First-principles data

[DFT-HSE06] Co-Pb compound Co2Pb5 (No. 166): volume = 23.4 Å³/atom
[DFT-HSE06] LiLuPdGe (lithium lutetium palladium germanide) (No. 216): calculated smallest direct gap = 1.010 eV, hole mass (harmonic mean over directions) = 0.175 m_e
[HSE12] β-trilithium tantalate: calculated smallest direct gap = 6.796 eV; vs expt.: smallest direct gap 4.85 eV (diffuse reflectance)
[DFT-PBEsol] Mn2B2Ge (Cmmm): formation energy = -0.22 eV/atom
[PET-OMat-S (machine-learned potential)] LaPdCuZn (R3m): formation energy = -0.51 eV/atom
[DFT-HSE06] Mg-Y-Rh-Sn compound MgYRh2Sn2 (No. 164): formation energy = -0.83 eV/atom
[LAK] K4Au2PBi (Amm2) (remark: doubtful: it includes the strain energy of another functional's geometry): formation energy = -0.58 eV/atom
[HSE06+D3(BJ)] TiSnS2Se2 (Cm), -2.4% uniaxial strain along [010], other dimensions held: calculated band gap = 0.00 eV
[PET-MAD-S 1.6 (machine-learned potential)] NbRh3B (niobium rhodium boride) (No. 221): bulk modulus = 228 GPa
[DFT-PBEsol] NpBr4 (I41/amd): volume = 29.8 Å³/atom
[DFT-HSE06] Zn3MnO4 (Pmmm): calculated band gap = 1.28 eV
[HSE12s] Fe-Pt-Al compound FePtAl2 (No. 123): volume = 12.6 Å³/atom